First-principles data

Interstitial H in Al7C3N3 (P63mc) was studied in DFT (r2SCAN), where its binding energy of one added H atom equals -0.25 eV, its volume that one added H atom takes up equals 0.8 Å³ and its change of the cell's net moment with one H atom added equals 0.00 μB.
Ba2(O2)2·H2O (Fmm2, orthorhombic) was studied in hybrid DFT (HSE06), where its theoretical least direct gap equals 4.34 eV and its theoretical band gap with spin-orbit coupling equals 4.29 eV.
Within r²SCAN+U, alpha-cupric nitrate is found to have a volume of 13.1 Å³/atom. Measurements on it find a volume of 12.92 Å³/atom (diffraction).
Within RPBE, the (111) facet of InSn4Bi (C2/m, monoclinic) is found to have an adsorption energy of CO by RPBE of 0.02 eV.